{"compound": "orthorhombic NaInS2", "space_group": "Pna21, orthorhombic", "method": "DFT (r2SCAN)", "volume [Å³ per atom]": 26.9, "observed": "NaInS2 (R-3m): volume = 20.76 Å³/atom (diffraction)"}
{"compound": "tetragonal ordered ZnSe0.8S0.2", "space_group": "I-4, tetragonal", "system": "(120) face", "method": "DFT (r2SCAN)", "surface energy [J/m²]": 0.44}
{"compound": "MgTa2O6", "space_group": "Pm-3", "method": "hybrid DFT (HSE06)", "computed least direct gap [eV]": 4.64, "computed band gap with spin-orbit coupling [eV]": 4.52, "observed": "MgTa2O6 (P42/mnm): band gap = 4.28 eV (absorption edge in optical transmission), optical gap = 4.28 eV (at an unstated temperature, from the absorption edge in transmission, on a single crystal)"}
{"compound": "orthorhombic CsSc(SeO3)2", "space_group": "Pnma, orthorhombic", "method": "r²SCAN+rVV10", "computed band gap [eV]": 4.72, "observed": "optical gap = 5.2 eV (298 K, UV-vis diffuse reflectance)"}
{"compound": "orthorhombic BaAg2SiTe4", "space_group": "I222, orthorhombic", "system": "(010) face", "method": "RPBE", "remark": "relaxed again to a b axis 6% longer than its try's", "adsorption energy of C by RPBE [eV]": 4.61}
{"compound": "monoclinic Sc8CoCu2", "space_group": "C2/m, monoclinic", "method": "DFT (r2SCAN)", "formation energy [eV per atom]": -0.16}
{"compound": "Dy4CrGa12", "space_group": "Im-3m", "method": "DFT (r2SCAN)", "volume [Å³ per atom]": 18.6, "observed": "volume = 18.53 Å³/atom (295 K, diffraction)"}
{"compound": "Sc4SeS2", "space_group": "Cmcm", "method": "r²SCAN+rVV10", "shear modulus [GPa]": 38, "Young's modulus [GPa]": 101}
{"compound": "crednerite (CuMnO2)", "system": "(100) face", "method": "r²SCAN+U", "ionization energy [eV]": 5.55}
{"compound": "K2AuBi", "space_group": "Cmcm", "method": "r²SCAN+rVV10", "shear modulus [GPa]": 8, "Young's modulus [GPa]": 22}
{"compound": "monoclinic BaRh2Bi2", "space_group": "P21/m, monoclinic", "method": "r²SCAN+rVV10", "bulk modulus [GPa]": 86}
{"compound": "monoclinic Pd2Al5", "space_group": "C2/c, monoclinic", "method": "DFT (r2SCAN)", "magnetic moment [μB per atom]": 0.00}